First-principles data

| formula | space group | system | method | remark | average volume per atom [Å3/atom] | experimental value |
|---|---|---|---|---|---|---|
| SrNiMn2 | R3m | - | DFT-PBEsol | not the ground state | 19.5 | - |
| Ag2HgSiTe2Se2 | Pc | - | MACE-MPA-0 (machine-learned potential) | - | 29.7 | - |
| TaNi2In | Fm-3m | - | DFT (LDA) | - | 13.8 | - |
| In4PAs2Sb | P-4m2 | - | DFT (LDA) | - | 27.9 | - |
| ZrW2S2Se4 | C2 | - | rVV10 | - | 21.8 | - |
| In3Al4P4As3 | R3m | - | PET-MAD-S 1.6 (machine-learned potential) | - | 23.7 | - |
| Mo2PtNi | P4/mmm | - | DFT-r2SCAN | - | 14.1 | - |
| tetragonal SRO | I4/mcm | - | DFT-r2SCAN | - | 12.1 | SrRuO3 (Pnma): volume = 12.08 Å³/atom (diffraction) |
| MgV2Cl6 | C2/m | - | r2SCAN+D3(BJ) | not the ground state | 21.7 | - |
| Ta2O5 (tantala) | Pmmn | ε_biax = -2% in the (001) plane | r2SCAN+SOC | - | 13.4 | unstrained Ta2O5 (Pmmm): volume = 12.73 Å³/atom (diffraction) |
| Ag2ZrP2 | P-3m1 | - | HSE12s+SOC | - | 18.5 | - |
| Ta2MoSe4Te2 | P3m1 | -3.6% uniaxial strain along [11-20] | r2SCAN+rVV10 | - | 23.5 | - |
| Rh3Ag2Sb | P-3m1 | ε_biax = +1.2% in the (0001) plane | DFT-HSE06 | - | 15.9 | - |
| Al5As3Bi2 | R3m | - | DFT-r2SCAN | - | 26.3 | - |
| Tl2CdZnF6 | P4/mmm | at p = 4 GPa | SCAN+rVV10 | - | 14.7 | - |
| monoclinic wolframite-type copper tungstate | - | ε_biax = +2% in the (010) plane | DFT-r2SCAN | not the ground state | 11.1 | unstrained CuWO4 (P-1): volume = 11.02 Å³/atom (diffraction) |
| MoAl | P4/nmm | - | PET-OMAD-S (machine-learned potential) | - | 15.0 | - |
| La2PtSe | R-3m | - | DFT-HSE06 | - | 28.5 | - |
| AgPN2 | I-42d | - | DFT-PBEsol | - | 10.9 | - |
| Pb3STe2 | P-3m1 | - | DFT-PBEsol | - | 30.6 | - |
| Cu2GeS2Te | Imm2 | -1% strain applied along the [010] axis | SevenNet-l3i5 (machine-learned potential) | - | 21.4 | - |
| SOCl2 (thionyl dichloride) | P21/m | at p = 1 GPa | HSE06+D3(BJ) | - | 22.4 | - |
| YCuP | P-6m2 | - | DFT-PBEsol | - | 17.0 | - |
| BaCu2HfS4 | I222 | - | DFT-PBEsol | - | 22.7 | - |